Simulation summary

| compound | symmetry | system | theory | remark | result | expt. |
|---|---|---|---|---|---|---|
| TiWGa6 | C2/m | (010) surface, 3.8 Å film | GGA-PBE | - | electronic DOS in a window of about ±0.2 eV centered on the Fermi energy 0.732 states/eV per atom | - |
| cubic ordered Hf0.75Zr0.25C | Pm-3m | - | GGA-PBEsol | - | electronic DOS in a window of about ±0.4 eV centered on the Fermi energy 0.152 states/eV per atom; ΔE_mix vs. Fm-3m ZrC and Fm-3m HfC 3.345 meV per atom | - |
| tetragonal NaLiSrGeS4 | I-4 | - | GGA-PBEsol | - | total (electronic + ionic) dielectric constant 11.3 | - |
| monoclinic ordered Ge0.5Si0.5O2(010) slab | Pc | film 10.2 angstroms in thickness | PET-OMAD-S (machine-learned potential) | - | surface formation energy 1.28 J/m^2 | - |
| CdGeP2 chalcopyrite(110) slab | - | film 6.1 angstroms in thickness | r²SCAN | - | nearest-neighbor distance averaged over all atoms 2.340 angstrom; slab thickness d between the centres of the outermost atoms 4.867 angstrom; shortest interatomic distance 2.204 angstrom | - |
| cubic ordered Ti3Al0.75In0.25N | Im-3m | - | optB88-vdW | doubtful: it includes the strain energy of another functional's geometry | ΔE_mix vs. Pm-3m Ti3AlN and Pm-3m Ti3InN 1.317 meV per atom | - |
| orthorhombic ordered AlP0.4As0.6(100) slab | Imm2 | film 5.9 angstroms in thickness | HSE06@PBE | - | VBM depth below vacuum 5.85 eV | - |
| monoclinic Zr4Nb2CN5 | P2/m | pair in the close arrangement | r²SCAN | doubtful | energy change ΔE on forming the pair from isolated defects 0.125 eV | - |
| rhombohedral GaInO3 | R3c | Pb(In), 25% Pb substitution | HSEsol | doubtful | theoretical maximum bandgap in the neighbourhood of the Fermi energy 0.797 eV; total magnetization of the cell 0.919 μ_B | undoped GaInO3 (β-Ga2O3 type, C2/m): band gap 3.3 eV (approximate) |
| trigonal Pt3TeSe5 | P3m1 | V(Se)[0] (site 1 of 5), 36-atom simulation cell, with respect to the elemental phases | SevenNet-0 (machine-learned potential) | doubtful: it includes the strain energy of another functional's geometry | defect formation energy 0.41 eV | - |
| rhombohedral ordered MgHf0.5Zr0.5O3 | R3 | - | MACE-MPA-0 (machine-learned potential) | - | transverse acoustic velocity vT in polycrystalline form 3.522 km s⁻¹; Debye temperature from elastic constants 511.4 K | - |
| orthorhombic Pt5NiGe3Si | Amm2 | Sn(Ge) (7-fold site), 1 out of 9 | GGA-PBE | doubtful: it includes the strain energy of another functional's geometry | substitution energy E_sub 0.59 eV | - |
| 2H-WSSe | P6_3mc | 2D sheet, thickness 1 layer | HSE06@PBE | - | theoretical lowest direct band-gap energy E_dir 2.226 eV | WSSe (alloy, P63/mmc): optical gap 1.77 eV (1 layer, micro-photoluminescence peak) |
| orthorhombic Ag3CuSn2 | Immm | - | GGA-PBEsol | - | electronic DOS in a window of about ±0.2 eV centered on the Fermi energy 0.339 states/eV per atom | - |
| zinc blende InBi | - | - | GGA-PBE | doubtful | electronic DOS in a window of about ±0.2 eV centered on the Fermi energy 0.116 states/eV per atom | - |
| zinc blende CdTe | F-43m | - | PET-MAD-S 1.6 (machine-learned potential) | - | polycrystalline longitudinal sound velocity 2.948 km s⁻¹; transverse acoustic velocity vT in polycrystalline form 1.272 km s⁻¹; Debye temperature from elastic constants 130.5 K | longitudinal speed of sound 3.4 km/s (zincblende, 300 K), transverse speed of sound 1.7 km/s (zincblende, 300 K), Debye temperature 160 K (calorimetric, limit T to 0 K) |
| trigonal MgSn2Br6 | P-31m | - | LDA+SOC | doubtful: it includes the strain energy of another functional's geometry | E_form -1.22 eV/atom | - |
| rhombohedral AlIn3NSb3 | R3m | Si(N), ε_biaxial = +1.2%, strain plane (0001) in the ordered-cell basis, doping level 1/4 | r²SCAN+SOC | doubtful: it includes the strain energy of another functional's geometry | substitution energy E_sub -0.44 eV | - |
| low cristobalite (SiO2) | - | - | HSE06@PBE | - | theoretical band-gap energy 7.33 eV | SiO2 (hexagonal, P3121): band gap 8.9 eV (direct) |
| monoclinic ordered Mo0.5W0.5O2 | Pc | - | r²SCAN | - | E_form -2.12 eV/atom | - |
| trigonal MoSSe | P-3m1 | - | vdW-DF-cx | doubtful: it includes the strain energy of another functional's geometry | E_form -0.89 eV/atom | - |
| Ga-I(001) slab | - | film 11.6 angstroms in thickness | GGA-PBEsol | doubtful: it includes the strain energy of another functional's geometry | surface formation energy 0.71 J/m^2 | Ga (Cmce): mean surface energy 0.767 J/m² (283 to 293 K) |
| diamond cubic Si(110) slab | Fd-3m | d_slab = 3.8 Å, hydrogen termination | GGA-PBEsol | - | surface formation energy with respect to the bulk and H2 molecules 0.171 J/m^2 | - |
| aragonite-type PbCO3(010) slab | - | film 7.9 angstroms in thickness | GGA-PBE | - | VBM depth below vacuum 6.75 eV | - |
| monoclinic KHS | P2_1/m | - | r²SCAN | - | theoretical band-gap energy 3.98 eV | - |
| rhombohedral Sb2SSeTe | R3m | 2D sheet, 3-layer stack | HSE03 | doubtful | conduction band minimum below the vacuum level 4.51 eV | - |
| orthorhombic W3GeSi5 | Imm2 | - | GGA-PBE | - | length of lattice vector a 3.251 angstrom; cell parameter along the b axis 9.762 angstrom; c-axis length 7.937 angstrom; D_calc 10.08 g/cm3; nearest-neighbor distance averaged over all atoms 2.607 angstrom; shortest interatomic distance 2.594 angstrom | - |
| cubic CsRbAgSbCl6 | F-43m | As(Sb), 1 out of 4 | WC | - | theoretical maximum bandgap in the neighbourhood of the Fermi energy 0.999 eV; theoretical gap between the highest occupied and lowest unoccupied levels 0.999 eV | - |
| 1T-Li2MnO2 | - | N(O), 25% N substitution | HSE03 | - | theoretical gap between the highest occupied and lowest unoccupied levels 0.000 eV; total magnetization of the cell 9 μ_B; maximum site-projected spin moment 4.533 μ_B | - |
| PdFe | R-3m | (11-20) surface, 5.4 Å film | EAM (force field) | - | surface formation energy 1.82 J/m^2 | - |
| SnPbZrTiO6 | Imm2 | - | GGA-PBEsol | - | E_form -2.47 eV/atom | - |
| tetragonal Ca3CdO4(110) slab | P4/mmm | film 11.9 angstroms in thickness | GGA-PBEsol | - | surface formation energy 0.70 J/m^2 | - |